Computed values

PET-OMat-S (machine-learned potential) run on AlMnRuZr (F-43m, No. 216) finished: average volume per atom = 15 Å³ per atom
PET-OMAD-S (machine-learned potential) run on Ge3Se4Sn3Te2 (C2/m, No. 12) finished: average volume per atom = 26 Å³ per atom
r2SCAN-L run on LiS2 (Pa-3, No. 205) finished: average volume per atom = 18 Å³ per atom
PET-OMat-S (machine-learned potential) run on NpAlGa (P6/mmm), P6/mmm order with 40% unlike pairs finished: average volume per atom = 19 Å³ per atom
GGA-PBEsol run on Ag2N2Ti (P-3m1, No. 164) finished: average volume per atom = 12 Å³ per atom
GGA-PBEsol run on Mg2S2TeZn (Cmc2_1, No. 36) finished: average volume per atom = 24 Å³ per atom
PET-OMat-S (machine-learned potential) run on Co4GePt4Si3 (Pm, No. 6) finished: average volume per atom = 13 Å³ per atom
GGA-PBEsol run on Al4Bi2SeS (I-4m2) finished: average volume per atom = 22 Å³ per atom
r²SCAN run on BiFeTe (P2_1/c, No. 14) finished: average volume per atom = 22 Å³ per atom
r²SCAN run on Cd3S3TeZn (P3m1, No. 156) finished: average volume per atom = 26 Å³ per atom
r²SCAN run on As2O2Te (I4/mmm, No. 139) finished: average volume per atom = 16 Å³ per atom
SevenNet-l3i5 (machine-learned potential) run on Ce2CuO4 (I4/mmm, No. 139) finished: average volume per atom = 13 Å³ per atom
GGA-PBEsol run on GeNi3S4 (Fmm2, No. 42) finished: average volume per atom = 16 Å³ per atom
r²SCAN run on STe5Zn6 (P3m1, No. 156), (10-10) plane strained biaxially by -1.5% finished: average volume per atom = 27 Å³ per atom
HSE06+D3 run on Al2C6Cl10N2S4 (P-1, No. 2), at 1.5 GPa finished: average volume per atom = 21 Å³ per atom [observed: Al2C6Cl10N2S4 (P-1) at ambient pressure: volume = 22.63 Å³/atom (293 K, diffraction)]
r2SCAN+D3(BJ)-ATM run on Ta6WPd (I4/mmm) finished: average volume per atom = 17 Å³ per atom
PET-MAD-S 1.6 (machine-learned potential) run on Cd2O5U (C2/c, No. 15) finished: average volume per atom = 15 Å³ per atom
GGA-PBEsol run on Mg6S3Se2Te (R3m, No. 160) finished: average volume per atom = 25 Å³ per atom
GGA-PBEsol run on GaAlO3 (Cmcm) finished: average volume per atom = 9 Å³ per atom
GGA-PBEsol run on Ag12Ga3Sn (P4/mmm, No. 123) finished: average volume per atom = 17 Å³ per atom
optB88-vdW run on C5H9NO3S (P1), at 4.5 GPa finished: average volume per atom = 8 Å³ per atom [observed: C5H9NO3S (P1) at ambient pressure: volume = 9.70 Å³/atom (298 K, diffraction)]
r²SCAN run on Mg3O4Sn (R-3m, No. 166) finished: average volume per atom = 11 Å³ per atom
PET-MAD-S 1.6 (machine-learned potential) run on PdSe2Zr6 (P-62m, No. 189) finished: average volume per atom = 20 Å³ per atom
HSE run on Au2CuGa (P4/mmm, No. 123) finished: average volume per atom = 16 Å³ per atom
r2SCAN+rVV10 run on ordered VS0.5Se1.5 (Pmn2_1, No. 31) finished: average volume per atom = 20 Å³ per atom
MACE-MPA-0 (machine-learned potential) run on Co12PdRu3 (P-6m2, No. 187) finished: average volume per atom = 12 Å³ per atom
MACE-MPA-0 (machine-learned potential) run on GdCdAsO (P4/nmm) finished: average volume per atom = 19 Å³ per atom
GGA-PBEsol run on O6Pb2SrTi (P4mm, No. 99) finished: average volume per atom = 14 Å³ per atom
GGA-PBEsol run on As4Cu2Sr3Zn2 (P-3m1, No. 164) finished: average volume per atom = 22 Å³ per atom
r2SCAN+D3(BJ)-ATM run on C6Cl2N2S4 (P2_1/c, No. 14), at 8 GPa finished: average volume per atom = 13 Å³ per atom [observed: C6Cl2N2S4 (P21/c) at ambient pressure: volume = 16.90 Å³/atom (293 K, diffraction)]
r²SCAN run on Cu2ZrSe2Te (Imm2) finished: average volume per atom = 25 Å³ per atom
DFT-LDA run on ordered Cd0.8Zn0.2S (I-4m2, No. 119) finished: average volume per atom = 23 Å³ per atom